When tetragonal BeS (beryllium sulfide) (space group No. 136) is calculated with DFT-PBEsol, the computed minimum vertical band gap is 3.738 eV. When orthorhombic ordered Ge₀.₂₅Si₀.₇₅O₂ (space group No. 47) (uniaxially strained by -1.5% along [001], zero transverse strain) is calculated with PBE0@PBE, the computed minimum vertical band gap is 6.960 eV. We ran GW (G0W0@PBE) on trigonal ScCu₂AlO₄ (space group No. 164) and found that its computed minimum vertical band gap is 3.340 eV. When monoclinic ordered AlTa₀.₅Nb₀.₅S₄ (space group No. 5) is calculated with revPBE, the computed minimum vertical band gap is 1.544 eV. When matlockite (PbFCl) (space group No. 129) is calculated with GW (G0W0@PBE), the computed minimum vertical band gap is 5.435 eV. Experimentally, it has a band gap of 5.2 eV (single crystal, reflection spectroscopy). When orthorhombic ordered PbZr₀.₅Ti₀.₅O₃ (space group No. 44) (+1.5% shear deformation between [001] and [010]) is calculated with DFT-r2SCAN, the computed minimum vertical band gap is 3.200 eV. When tetragonal KLiSnN₂ (space group No. 115) (ε_biax = +1% in the (100) plane, all other strains zero) is calculated with GW (G0W0@PBEsol), the computed minimum vertical band gap is 1.311 eV. We ran DFT-HSE06 on tetragonal CaSnCdO₃ (space group No. 99) and found that its computed minimum vertical band gap is 1.929 eV. When NaYAsBr (space group R3m) (at 2 GPa) is calculated with GW (G0W0@PBE), the computed minimum vertical band gap is 2.940 eV. When a two-dimensional structure of ordered In₀.₇₅Ga₀.₂₅Te (both in-plane lattice constants changed by -1.5%) is calculated with DFT-HSE06, the computed minimum vertical band gap is 2.195 eV. We ran PBEsol0 on wurtzite CdSe (space group P63mc) (+2% uniaxial strain along [0001], other dimensions held) and found that its computed minimum vertical band gap is 1.832 eV. Experimentally, unstrained CdSe (hexagonal, P63mc) has a band gap of 1.75 eV. When tetragonal ordered PbHf₀.₅Ti₀.₅O₃ (space group No. 87) is calculated with RPBE, the computed minimum vertical band gap is 2.417 eV.